First-principles data

formula; space group; system; theory; remark; result; experimental value
CuPtSb; F4̄3m; -; PET-MAD-S 1.6 (machine-learned potential); -; ΔE_f -0.2 eV per atom; -
Sr2RuAlO6; Fm-3m; +1.5% biaxial strain in the (001) plane; MACE-MPA-0 (machine-learned potential); "not the ground state; without LO-TO splitting"; highest Γ-point phonon frequency 720 1/cm; -
PbBr2; Fm-3m; -; GGA-PBEsol; -; average volume per atom 32 A^3/atom; PbBr2 (Pnma): volume = 30.32 Å³/atom (diffraction)
Ca3Ga3Si2TaO14; P321; -; PBE0; -; average volume per atom 12 A^3/atom; volume = 12.34 Å³/atom (293 K, diffraction)
Pt₃MoSe₂Te₆; P3m1; -; SCAN+rVV10; -; average volume per atom 24 A^3/atom; -
Sc₇InO₁₂; Pm; -; r²SCAN; doubtful; harmonic mean of the directional hole effective masses 1.109 m0; -
Ge7C; Pm; -; HSE12s; -; bulk modulus K 87 GPa; -
Ga2AlP2As; I-4m2; -; GFN1-xTB (tight binding); -; average volume per atom 22 A^3/atom; -
CsK₂RbAu₂P₂; Pm; -; PET-MAD-S 1.6 (machine-learned potential); -; average volume per atom 31 A^3/atom; -
MgSO₄; F4̄3m; -; r²SCAN; -; theoretical minimum direct band gap 6.088 eV; -
SrIr₂Ge₂; Fmmm; -; r²SCAN+SOC; -; D(E) averaged from about 0.4 eV below to about 0.4 eV above E_F 0.266 states/eV per atom; -
CsMg4PAs2; P4/mmm; -; GGA-PBEsol; without LO-TO splitting; highest Γ-point phonon frequency 317 1/cm; -
CaGa₂S₂Se₂; Cccm; -; HSE; -; "volumetric mass density 3.979 g/cc; mean nearest-neighbour (NN) spacing 2.432 Å; lattice constant a 6.165 Å; cell parameter along the b axis 10.35 Å; lattice constant c 10.51 Å; average of the 8 shortest interatomic distances from the Ca site 3.102 Å"; -
MoInO4; Cmmm; -; GGA-PBEsol; without LO-TO splitting; highest Γ-point phonon frequency 775 1/cm; -
Li2Ni3Si; R-3m; -; mBEEF; -; average volume per atom 12 A^3/atom; -
ZrV₂N; P4/nmm; -; PET-MAD-S 1.6 (machine-learned potential); -; frequency of the lowest Γ-point optical mode (negative values denote imaginary frequencies) 105.2 1/cm; -